rhombohedral Ni3Ta (R-3m) | r2SCAN | V/N 12.0 Å3/atom [measured: Ni3Ta (Pmmn): volume 12.34 Å³/atom (diffraction)]